Simulation summary

Calculations on Al-site Se (SeAl) (site 1 of 2) in strontium aluminum oxide SrAl4O7 (space group No. 15) (1/8 substitution) with r²SCAN (remark: doubtful: the result may have an error that comes from the set-up or the analysis) yield a maximum atom-resolved spin moment of 0.221 μB.

With MGGAC, we obtain for the samarium scandium oxide SmScO3 (space group No. 62) a maximum atom-resolved spin moment of 4.867 μB.

Calculations on a neutral C vacancy (VC) in HgC4N2H4Br2 (space group No. 12) (26 atoms/cell) with rVV10 yield a maximum atom-resolved spin moment of 0.449 μB.

With r²SCAN, we obtain for the inverse trirutile Cr2WO6(100) surface (9.1-Å-thick slab) (remark: not the ground state) a maximum atom-resolved spin moment of 2.519 μB.

Calculations on defect chalcopyrite CoGa2S4 with LDA yield a maximum atom-resolved spin moment of 2.087 μB.

With N12, we obtain for BaCoP2O7 (space group No. 2) a maximum atom-resolved spin moment of 2.555 μB.

Calculations on the (101) surface of RbCo2Se2 (space group I4/mmm) (11.0 Å film) with HISS yield a maximum atom-resolved spin moment of 2.381 μB.

Calculations on NiV2F12 (space group P-1) with r²SCAN yield a maximum atom-resolved spin moment of 1.753 μB.

Calculations on Cu-site Zn (ZnCu) in CuAu-ordered CuAlSe2 (1/8 substitution) with MS-B86bl yield a maximum atom-resolved spin moment of 0.044 μB.

Calculations on Ga-site Ru (RuGa) in zinc blende GaP (space group No. 216) (1/27 substitution) with HSE06+SOC yield a maximum atom-resolved spin moment of 0.387 μB and a largest orbital moment magnitude on any atom of 0.234 μB.

Calculations on an ultrathin sheet of CrSeBr (space group No. 59) (1-layer slab) with rVV10+SOC yield a maximum atom-resolved spin moment of 2.960 μB and a largest orbital moment magnitude on any atom of 0.007 μB.

With r²SCAN, we obtain for Cu-site Re (ReCu) in delafossite CuAlO2 (space group No. 166) (1/16 substitution) (remark: doubtful) a maximum atom-resolved spin moment of 1.988 μB.

With HSE06, we obtain for the intermetallic MnCo3Ga2(010) surface (space group No. 65) (17.8-Å-thick slab) a maximum atom-resolved spin moment of 3.584 μB.

With HSE06, we obtain for Ga substituting for Sn in Fe2MnSnN (space group P4/mmm) (25% Ga) a maximum atom-resolved spin moment of 3.258 μB.

Calculations on Bi substituting for Sr (8-fold site) in Sr2GeO4 (space group P21/c) (1 in 8) with GAM (remark: doubtful: differences from other cells or methods may come from unequal k-meshes, smearings or other settings) yield a maximum atom-resolved spin moment of 0.408 μB.

With HISS, we obtain for Bi-site Mo (MoBi) (site 2 of 2) in triclinic BiTaO4 (1/4 substitution) (remark: doubtful: differences from other cells or methods may come from unequal k-meshes, smearings or other settings) a maximum atom-resolved spin moment of 1.946 μB.

Calculations on a neutral vanadium vacancy (Vac_V) (site 1 of 2) in calcium hafnium vanadium oxide CaHfV2O8 (space group No. 119) (36 atoms/cell) with r²SCAN (remark: doubtful: two programs disagree under PBEsol) yield a maximum atom-resolved spin moment of 0.796 μB.

Calculations on the barium lanthanum ruthenium oxide Ba2LaRuO6 (space group No. 148) with PBEsol+U (remark: not the ground state) yield a maximum atom-resolved spin moment of 1.961 μB. Measurements on Ba2LaRuO6 (P-1) find an ordered moment of 1.96 μB (powder, for Ru, neutron diffraction).

Calculations on MgMnBi2S4Br2 (space group No. 12) with GGA-PBEsol (remark: not the ground state) yield a maximum atom-resolved spin moment of 4.231 μB.

Calculations on BaNi2As2O8 (space group No. 148) with HLE16 yield a maximum atom-resolved spin moment of 1.511 μB. Measurements on it find an ordered moment of 2 μB (for Ni, 4.2 K, neutron diffraction).

Calculations on the platinum nickel oxide PtNi3O6 (space group No. 146) with BLYP+U yield a maximum atom-resolved spin moment of 1.730 μB.

Calculations on a (100)-oriented slab of cesium vanadium sulfide CsVS3 (thickness ≈ 10 Å, indices referred to the ordered cell) with GGA-PBEsol yield a maximum atom-resolved spin moment of 0.720 μB.

With r²SCAN, we obtain for S-site As (AsS) (next to 2 Ac, 3 Na and 1 Y) in sodium actinium yttrium sulfide Na2AcYS4 (space group No. 10) (1/16 substitution) (remark: doubtful: differences from other cells or methods may come from unequal k-meshes, smearings or other settings) a maximum atom-resolved spin moment of 0.562 μB.

Calculations on an ultrathin sheet of Mo2VSe5Te (space group No. 8) (1-layer slab) with rVV10 yield a maximum atom-resolved spin moment of 0.699 μB.